Computed values

formula	space group	case	theory	remark	result	measured
YInRu₂O₇	Imma, No. 74	-	optB88-vdW	not the ground state	DOS near EF (about ±0.4 eV) 0.628 states/eV per atom; DOS spin polarization near EF -35.32 %; largest local spin magnetic moment μ_spin 1.274 μ_B	-
delafossite LaCuO₂	R-3m, No. 166	biaxially strained by +0.8% in the (10-10) plane	r²SCAN	-	electron band mass 0.76 m_e	-
HgBrI	Cmc2₁, No. 36	under 4 GPa	vdW-DF-C09	-	calculated lowest direct band-gap energy E_dir 1.270 eV	HgBrI (alloy, Cmc21) at ambient pressure: band gap = 2.7 eV (approximate absorption edge from UV-vis diffuse reflectance)
Zr₃WN₆	Cmc2₁, No. 36	-	GLLB-SC	-	calculated lowest direct band-gap energy E_dir 3.339 eV	-
AlGaP₂Te₄Se₄	P1, No. 1	uniaxial strain ε = -0.5% along [100]	GGA-PBEsol	-	electron band mass 0.60 m_e	-
MoCo₃	I4/mmm, No. 139	-	GGA-PBEsol	-	E_f -0.03 eV/atom	MoCo3 (P63/mmc): formation enthalpy = -21.2 kJ/mol (298 K, solid-electrolyte emf data)
rhombohedral Sb	R-3m	+1.5% shear strain between [11-20] and [0001]	r²SCAN+D3(BJ)	-	mean NN distance 2.913 Å; shortest Sb–neighbor distance in the first coordination shell 2.913 Å; first-shell Sb bond distance (max.) 2.924 Å	-
LaNiNb₂O₇Cl	P4/mmm, No. 123	-	PET-OMat-S (machine-learned potential)	-	atomic volume 15.3 A^3/atom	-
YNi₂TaO₆	R3, No. 146	at the lattice parameters of ScNi₂TaO₆	PBEsol+U	-	largest local spin magnetic moment μ_spin 1.752 μ_B	-
CoRuNi₁₆	C2/m, No. 12	-	GGA-PBEsol	-	mass density 9.569 g/cc; mean NN distance 2.448 Å; unit-cell parameter a 8.172 Å; lattice constant b 7.397 Å; c lattice constant 6.977 Å; β (conventional cell) 115.2 deg	-
SrHfTeO₆	P312, No. 149	-	r²SCAN0	-	calculated Eg 6.00 eV	-
MgHg₂Zn₂Se₅	R3m, No. 160	at the lattice parameters of CdHg₂Zn₂Se₅	r²SCAN	-	G_VRH 18.74 GPa; E_Hill 49.93 GPa; c11 73.92 GPa; c12 37.19 GPa; c13 33.15 GPa	-
CaLiAs	P-6m2, No. 187	-	HSE	-	atomic volume 21.5 A^3/atom	-
Sc₃BP₄	R3m, No. 160	at the lattice parameters of Al₃BP₄	HSE	-	calculated Eg 1.51 eV	-
LaPtPb₂Si	I4mm, No. 107	uniaxial strain ε = -2.4% along [110]	HSE12	-	calculated Eg 0.00 eV	-
Zn₃Hg₂S₄Te	Imm2, No. 44	-	PET-MAD-S 1.6 (machine-learned potential)	-	atomic volume 23.6 A^3/atom	-
cesium tetrafluoroarsenite	C2, No. 5	-	r²SCAN	-	atomic volume 21.0 A^3/atom	CsAsF4 (P21): volume = 21.10 Å³/atom (diffraction)
TaWCo₃Ni₃	Amm2, No. 38	-	GGA-PBEsol	-	DOS near EF (about ±0.2 eV) 0.518 states/eV per atom; G_VRH 126.5 GPa; E_Hill 329.7 GPa; ν_VRH 0.303; isotropic aggregate VP 5.869 km s⁻¹; polycrystalline transverse sound velocity 3.122 km s⁻¹	-
calcium molybdenum oxide	I4₁/a, No. 88	under 16 GPa	HSE06+BSE	-	Eb^exc of the direct-exciton ground state 1.353 eV; energy of the first bright exciton 3.844 eV; refractive index at 589 nm including excitonic effects 2.136	CaMoO4 (powellite, I41/a) at ambient pressure: refractive index = 1.97 (at 589 nm, single listed index)
DyCuOSe	P4/nmm, No. 129	biaxially strained by -0.75% in the (100) plane	mBEEF	-	DOS near EF (about ±0.2 eV) 0.683 states/eV per atom; DOS spin polarization near EF -82.32 %; largest local spin magnetic moment μ_spin 4.574 μ_B	-
La₂ScAlO₆	R-3, No. 148	-	r²SCAN	-	unit-cell parameter a 5.577 Å; c lattice constant 13.45 Å; mass density 6.128 g/cc; mean NN distance 2.031 Å	-
Rb₂K₂AuBr₂Cl	P2/m, No. 10	biaxially strained by +3.6% in the (001) plane	GGA-PBEsol	-	calculated lowest direct band-gap energy E_dir 3.298 eV	-
9R-BaGeO3	R-3m	-	DSH	-	calculated lowest direct band-gap energy E_dir 5.441 eV	-
MoSi4C5	R3m	-	PBEsol+DMFT	-	maximum dynamically screened moment of a d shell in the paramagnetic state 0.127 μ_B; largest unscreened (instantaneous) d-shell local moment 1.743 μ_B; quasiparticle mass renormalization 1.121	-